BaCuO2 (Cmcm)
functional: r²SCAN+U
volume: 16.5 Å³/atom

(102̄)-oriented monoclinic SbAs₃Te₆ surface (P2₁/m)
functional: r²SCAN+D4
surface energy: 0.16 J/m2

tetragonal BeAl₂S₄ (I4̄2m)
functional: r2SCAN meta-GGA
bulk modulus: 62 GPa

tetragonal MoCr₄ (I4/m)
functional: r2SCAN meta-GGA
shear modulus: 113 GPa
Young's modulus: 261 GPa

tetragonal AgCu₂SbSe₄ (I4̄2m)
functional: r2SCAN meta-GGA
formation energy: -0.21 eV/atom

orthorhombic Ga₅As₃Te₃ (Pmm2), temperature: 300
functional: Boltzmann equation in the hybrid HSE06
mean width of the phonons, as a share of their frequency, at 300 K by the Boltzmann equation in HSE06: 0.91 %

trigonal InGeTe₃ (P3̄1m)
functional: r²SCAN+rVV10
lattice thermal conductivity along c at 300 K by the Boltzmann equation in r2SCAN: 0.76 W/(m K)
free path beyond which half of the heat is carried at 300 K by the Boltzmann equation in r2SCAN: 35.6 nm
share of the heat-carrying phonons' scattering that is by four-phonon collisions at 300 K by the Boltzmann equation in r2SCAN: 7.0 %
measured: InGeTe3 (R-3): thermal conductivity = 0.78 W/(m K) (polycrystal, 295 K, laser flash with Dulong-Petit heat capacity)

C15 TaV₂ (Fd3̄m)
functional: r2SCAN meta-GGA
formation energy: -0.12 eV/atom

Zr4N (P2/m)
functional: r2SCAN meta-GGA
formation energy: -0.80 eV/atom

chalcopyrite BeSiAs₂
functional: r2SCAN meta-GGA
lattice thermal conductivity along a at 300 K by the Boltzmann equation in r2SCAN: 123.45 W/(m K)
lattice thermal conductivity along b at 300 K by the Boltzmann equation in r2SCAN: 123.45 W/(m K)
lattice thermal conductivity along c at 300 K by the Boltzmann equation in r2SCAN: 124.75 W/(m K)
free path beyond which half of the heat is carried at 300 K by the Boltzmann equation in r2SCAN: 383.6 nm
mean lattice thermal conductivity with one isotope of each element at 300 K by the Boltzmann equation in r2SCAN: 125.09 W/(m K)
share of the heat-carrying phonons' scattering that is by four-phonon collisions at 300 K by the Boltzmann equation in r2SCAN: 13.9 %

monoclinic beryllium diphosphide (C2/c)
functional: AMSET without the carriers' screening of phonons (r²SCAN's bands fitted to HSE06's, with spin-orbit coupling)
Seebeck coefficient with 10¹⁹ holes per cm³ at 900 K by AMSET: 482 μV/K
rate at which polar phonons scatter holes in the pure crystal at 900 K: 8.9 per ps

orthorhombic TiPtSi (Pnma)
functional: r²SCAN, with independent particles
film's extinction coefficient k at 248 nm: 2.20
film's refractive index n at 248 nm: 2.51

AgZn2InSe4 (Pmn21)
functional: r²SCAN+rVV10
bulk modulus: 60 GPa

monoclinic CaGe₄O₉ (C2)
functional: r2SCAN meta-GGA
density: 4.63 g/cm³
energy above competing phases: 35 meV/atom
cohesive energy: 5.10 eV/atom
measured: CaGe4O9 (hexagonal): density = 4.61 g/cm³

C2H5N3S2 (P21)
functional: r²SCAN+rVV10
computed least direct gap: 2.44 eV

tetragonal CuCd₂GaTe₄ (I4̄)
functional: r2SCAN meta-GGA
electronic permittivity by r2SCAN: 9.42